With a learned potential, on a structure that the potential relaxed and DFT didn't, we obtain for SrCuIn$_{4}$ (Cmcm) a MLIP-relaxed volume (no DFT relaxation) of 23.69 A^3/atom, an energy of formation ΔE$_{f}$ from a machine-learned interatomic potential at the geometry optimized with that potential rather than DFT of -0.307 eV atom⁻¹ and a MLIP energy above competing phases (MLIP-relaxed structure, no DFT relaxation) of -3 meV per atom.
With a learned potential, on a structure that the potential relaxed and DFT didn't, we obtain for NbCo$_{2}$ (I4/mmm) a MLIP-relaxed volume (no DFT relaxation) of 13.14 A^3/atom, an energy of formation ΔE$_{f}$ from a machine-learned interatomic potential at the geometry optimized with that potential rather than DFT of 0.003 eV atom⁻¹ and a MLIP energy above competing phases (MLIP-relaxed structure, no DFT relaxation) of 142 meV per atom. Experiment gives NbCo2 (Fd-3m) a volume of 12.95 Å³/atom (diffraction) and a formation enthalpy of -13.7 kcal/mol (298 K).
With a learned potential, on a structure that the potential relaxed and DFT didn't, we obtain for Cs$_{2}$BiCu$_{3}$F$_{11}$ (Cm) a MLIP-relaxed volume (no DFT relaxation) of 16.83 A^3/atom, an energy of formation ΔE$_{f}$ from a machine-learned interatomic potential at the geometry optimized with that potential rather than DFT of -2.246 eV atom⁻¹ and a MLIP energy above competing phases (MLIP-relaxed structure, no DFT relaxation) of 30 meV per atom.
With a learned potential, on a structure that the potential relaxed and DFT didn't, we obtain for TaPtCu (Pnma) a MLIP-relaxed volume (no DFT relaxation) of 14.75 A^3/atom, an energy of formation ΔE$_{f}$ from a machine-learned interatomic potential at the geometry optimized with that potential rather than DFT of -0.398 eV atom⁻¹ and a MLIP energy above competing phases (MLIP-relaxed structure, no DFT relaxation) of 46 meV per atom.
Calculations on NaBaMnRuO6 (F-43m) with a learned potential, on a structure that the potential relaxed and DFT didn't yield a MLIP-relaxed volume (no DFT relaxation) of 11.41 A^3/atom, an energy of formation ΔE$_{f}$ from a machine-learned interatomic potential at the geometry optimized with that potential rather than DFT of -1.792 eV atom⁻¹ and a MLIP energy above competing phases (MLIP-relaxed structure, no DFT relaxation) of 133 meV per atom.
Calculations on VOF3 (Imm2) with a learned potential, on a structure that the potential relaxed and DFT didn't yield a MLIP-relaxed volume (no DFT relaxation) of 12.84 A^3/atom, an energy of formation ΔE$_{f}$ from a machine-learned interatomic potential at the geometry optimized with that potential rather than DFT of -2.647 eV atom⁻¹ and a MLIP energy above competing phases (MLIP-relaxed structure, no DFT relaxation) of 41 meV per atom. Measurements on VOF3 (P21/c) find a volume of 13.02 Å³/atom (183 K, diffraction).
Calculations on CaScIr$_{2}$ (Cmcm) with a learned potential, on a structure that the potential relaxed and DFT didn't yield a MLIP-relaxed volume (no DFT relaxation) of 18.58 A^3/atom, an energy of formation ΔE$_{f}$ from a machine-learned interatomic potential at the geometry optimized with that potential rather than DFT of -0.419 eV atom⁻¹ and a MLIP energy above competing phases (MLIP-relaxed structure, no DFT relaxation) of 292 meV per atom.
With a learned potential, on a structure that the potential relaxed and DFT didn't, we obtain for Li3WO5H (P-1) a MLIP-relaxed volume (no DFT relaxation) of 9.27 A^3/atom, an energy of formation ΔE$_{f}$ from a machine-learned interatomic potential at the geometry optimized with that potential rather than DFT of -2.172 eV atom⁻¹ and a MLIP energy above competing phases (MLIP-relaxed structure, no DFT relaxation) of 47 meV per atom.
Calculations on chromium vanadate (CrVO$_{4}$) (C2/c) with a learned potential, on a structure that the potential relaxed and DFT didn't yield a MLIP-relaxed volume (no DFT relaxation) of 11.08 A^3/atom, an energy of formation ΔE$_{f}$ from a machine-learned interatomic potential at the geometry optimized with that potential rather than DFT of -2.288 eV atom⁻¹ and a MLIP energy above competing phases (MLIP-relaxed structure, no DFT relaxation) of 65 meV per atom. When CrVO4 (Cmcm) is measured, the volume is 11.38 Å³/atom (diffraction).
With a learned potential, on a structure that the potential relaxed and DFT didn't, we obtain for ZrNbWN$_{5}$ (Pbam) a MLIP-relaxed volume (no DFT relaxation) of 11.57 A^3/atom, an energy of formation ΔE$_{f}$ from a machine-learned interatomic potential at the geometry optimized with that potential rather than DFT of -0.691 eV atom⁻¹ and a MLIP energy above competing phases (MLIP-relaxed structure, no DFT relaxation) of 252 meV per atom.
With a learned potential, on a structure that the potential relaxed and DFT didn't, we obtain for AgCaO$_{2}$ (Cmcm) a MLIP-relaxed volume (no DFT relaxation) of 14.70 A^3/atom, an energy of formation ΔE$_{f}$ from a machine-learned interatomic potential at the geometry optimized with that potential rather than DFT of -1.558 eV atom⁻¹ and a MLIP energy above competing phases (MLIP-relaxed structure, no DFT relaxation) of 151 meV per atom.
Calculations on Ru$_{3}$P$_{4}$ (C2/m) with a learned potential, on a structure that the potential relaxed and DFT didn't yield a MLIP-relaxed volume (no DFT relaxation) of 14.38 A^3/atom, an energy of formation ΔE$_{f}$ from a machine-learned interatomic potential at the geometry optimized with that potential rather than DFT of -0.340 eV atom⁻¹ and a MLIP energy above competing phases (MLIP-relaxed structure, no DFT relaxation) of 296 meV per atom.
With a learned potential, on a structure that the potential relaxed and DFT didn't, we obtain for B$_{2}$As (C2/m) a MLIP-relaxed volume (no DFT relaxation) of 12.56 A^3/atom, an energy of formation ΔE$_{f}$ from a machine-learned interatomic potential at the geometry optimized with that potential rather than DFT of -0.140 eV atom⁻¹ and a MLIP energy above competing phases (MLIP-relaxed structure, no DFT relaxation) of 37 meV per atom.
With a learned potential, on a structure that the potential relaxed and DFT didn't, we obtain for BiInSe$_{2}$ (R$\bar{3}$m) a MLIP-relaxed volume (no DFT relaxation) of 27.30 A^3/atom, an energy of formation ΔE$_{f}$ from a machine-learned interatomic potential at the geometry optimized with that potential rather than DFT of -0.372 eV atom⁻¹ and a MLIP energy above competing phases (MLIP-relaxed structure, no DFT relaxation) of 125 meV per atom.
Calculations on Ni$_{5}$Pd$_{10}$B$_{2}$ (I4/m) with a learned potential, on a structure that the potential relaxed and DFT didn't yield a MLIP-relaxed volume (no DFT relaxation) of 12.79 A^3/atom, an energy of formation ΔE$_{f}$ from a machine-learned interatomic potential at the geometry optimized with that potential rather than DFT of -0.101 eV atom⁻¹ and a MLIP energy above competing phases (MLIP-relaxed structure, no DFT relaxation) of 60 meV per atom.
With a learned potential, on a structure that the potential relaxed and DFT didn't, we obtain for Ag4CuO3 (P222) a MLIP-relaxed volume (no DFT relaxation) of 16.49 A^3/atom, an energy of formation ΔE$_{f}$ from a machine-learned interatomic potential at the geometry optimized with that potential rather than DFT of -0.186 eV atom⁻¹ and a MLIP energy above competing phases (MLIP-relaxed structure, no DFT relaxation) of 61 meV per atom.
With a learned potential, on a structure that the potential relaxed and DFT didn't, we obtain for AgInZrTe$_{4}$ (P2/m) a MLIP-relaxed volume (no DFT relaxation) of 31.68 A^3/atom, an energy of formation ΔE$_{f}$ from a machine-learned interatomic potential at the geometry optimized with that potential rather than DFT of -0.456 eV atom⁻¹ and a MLIP energy above competing phases (MLIP-relaxed structure, no DFT relaxation) of 171 meV per atom.
With a learned potential, on a structure that the potential relaxed and DFT didn't, we obtain for Na2VS2O9 (Cc) a MLIP-relaxed volume (no DFT relaxation) of 13.71 A^3/atom, an energy of formation ΔE$_{f}$ from a machine-learned interatomic potential at the geometry optimized with that potential rather than DFT of -2.003 eV atom⁻¹ and a MLIP energy above competing phases (MLIP-relaxed structure, no DFT relaxation) of 30 meV per atom.
With a learned potential, on a structure that the potential relaxed and DFT didn't, we obtain for AlB$_{3}$C$_{3}$ (Pnma) a MLIP-relaxed volume (no DFT relaxation) of 8.83 A^3/atom, an energy of formation ΔE$_{f}$ from a machine-learned interatomic potential at the geometry optimized with that potential rather than DFT of -0.096 eV atom⁻¹ and a MLIP energy above competing phases (MLIP-relaxed structure, no DFT relaxation) of 53 meV per atom.